formula; space group; system; functional; remark; result; experimental value
RbC8; P6/mmm; +1% biaxial strain in the (0001) plane; GGA-PBEsol; -; "lattice constant a 5.008 Å; lattice constant c 5.515 Å; density 2.517 g/cm³; mean distance to the nearest neighbour 1.630 Å; shortest distance from Rb to its first shell of neighbours 3.114 Å; longest distance from Rb to its first shell of neighbours 3.114 Å"; -
B11 ZrAg; P4/nmm; -; rVV10; -; "density of states within about 0.2 eV of the Fermi level 0.584 states/eV per atom; mean Fermi velocity 4.771 10⁵ m/s"; -
trigonal ordered Si0.5Sn0.5; P3m1; -; GFN1-xTB (tight binding); -; volume 27 Å³/atom; -
tetragonal ordered PbZr0.5Ti0.5O3; P4mm; -; rev-vdW-DF2; -; hole mass (harmonic mean over directions) 0.575 m_e; -
monoclinic SbGa2BN4; Cm; pressurized to 5 GPa; GGA-PBEsol; -; "lattice constant a 11.30 Å; lattice constant b 2.966 Å; lattice constant c 5.469 Å; density 6.424 g/cm³; mean distance to the nearest neighbour 1.781 Å; mean distance from the Sb site to its 4 nearest neighbours 2.124 Å"; -
trigonal WS2; P-3m1; -; PBE+D3(BJ); -; bulk modulus 58 GPa; WS2 (P63/mmc): bulk modulus = 61 GPa
tetragonal Ni2Cu; I4/mmm; -; RPBE; -; calculated band gap 0.0 eV; -
tetragonal LuScN2; P4/mmm; -; rev-vdW-DF2; -; formation energy -2.1 eV/atom; -
ordered InSe0.5S0.5; -; freestanding sheet; PBE+D3; doubtful; electron affinity 4.7 eV; -
trigonal ordered W0.5Mo0.5Al5; P312; strained +2.25% in shear between [11-20] and [1-100]; GGA-PBEsol; -; "density of states within about 0.4 eV of the Fermi level 0.185 states/eV per atom; energy relative to the unstrained cell 2.376 meV/atom; shear stress 2.209 GPa"; -
tetragonal Fe; I4/mmm; +0.8% uniaxial strain parallel to [100]; LDA; -; calculated band gap 0.0 eV; unstrained Fe (Im-3m): band gap = 0 eV (a metal, no gap)
CdSn2O5; Cmcm; -4.5% biaxial strain in the (001) plane; GGA-PBE; -; volume 14 Å³/atom; -
rhombohedral In2NAs; R3m; -; PET-MAD-S 1.6 (machine-learned potential); -; volume 21 Å³/atom; -
cubic Li2S; -; -; GGA-PBE; -; volume 15 Å³/atom; volume = 15.62 Å³/atom (diffraction)
hexagonal Nb4CN3; P-6m2; -; GGA-PBEsol; -; "density of states within about 0.4 eV of the Fermi level 0.356 states/eV per atom; energy relative to the Fmm2 order 1.389 meV/atom"; -
Sn4S5Se3; -; sheet, -0.5% uniaxial strain in its plane, at right angles to a shortest lattice vector; HSEsol; doubtful; ionization energy 6.6 eV; -
orthorhombic TbFeIn2Al2; Cmcm; -; GGA-PBE; -; "lattice constant a 4.110 Å; lattice constant b 16.70 Å; lattice constant c 6.960 Å"; -
In2Ga3As5; I-4m2; +2.25% uniaxial strain along [110]; GGA-PBEsol; -; mean transverse strain -0.719 %; -
AlIn3O6; R3; -; MACE-MPA-0 (machine-learned potential); -; "elastic constant C44 71.90 GPa; Poisson's ratio (Hill average) 0.301; longitudinal speed of sound in a polycrystal 6.383 km/s; transverse speed of sound in a polycrystal 3.403 km/s; elastic Debye temperature 495.8 K"; -
LiHP2O6; R32; -; PBE+D3(BJ); doubtful; hole mass (harmonic mean over directions) 2.683 m_e; -
rhombohedral Pb2NBr; R-3m; -; r²SCAN; -; density of states within about 0.2 eV of the Fermi level 0.093 states/eV per atom; -
tetragonal BaNi2AsP; I4mm; -; MACE-MPA-0 (machine-learned potential); without LO-TO splitting; highest zone-center phonon frequency 283 cm-1; -
zinc blende InP; F-43m; under biaxial strain of -2% in the (001) plane; GGA-PBEsol; -; "density 4.879 g/cm³; mean distance to the nearest neighbour 2.527 Å; shortest distance from P to its first shell of neighbours 2.527 Å; longest distance from P to its first shell of neighbours 2.527 Å; strain normal to the (001) plane 2.202 %"; unstrained InP (F-43m): density = 4.79 g/cm³ (theoretical density)
In2GaAs3; Imm2; on the lattice of In2GaP3; HSEsol; -; calculated band gap 1.0 eV; -
Sc3AlN4; P21/m; -2.4% biaxial strain in the (001) plane; r²SCAN; -; "longest distance from Al to its first shell of neighbours 2.149 Å; strain normal to the (001) plane 0.940 %"; -
Sn4GeSeTe4; R3m; at 4.5 GPa; PET-OMat-S (machine-learned potential); -; volume 28 Å³/atom; -
hexagonal TiSSe; P6_3mc; -; GGA-PBEsol; doubtful: it includes the strain energy of another functional's geometry; energy relative to the P-6m2 order with 0% unlike pairs -15.38 meV/atom; -
orthorhombic PtNiSi2; Pmc2_1; (001)-plane biaxial strain: -2.25%, cell clamped out of plane; GGA-PBE; -; "mean distance to the nearest neighbour 2.305 Å; shortest distance from Si to its first shell of neighbours 2.274 Å; longest distance from Si to its first shell of neighbours 2.718 Å"; -
normal spinel MgAl2O4; -; -; r²SCAN; -; hole mass (harmonic mean over directions) 2.667 m_e; -
Zn4S3Se; Pm; +0.75% uniaxial strain along [001]; GGA-PBEsol; -; mean electron effective mass 0.15 m_e; -
YInAlN3; P21; +1.2% shear strain between [100] and [010]; GGA-PBE; -; "hole mass (harmonic mean over directions) 1.884 m_e; energy relative to the unstrained cell 0.431 meV/atom; shear stress 0.786 GPa"; -
tetragonal AgFe2BiO4; P4/nmm; -; PBE+U; -; net magnetic moment 0.0 μB/atom; -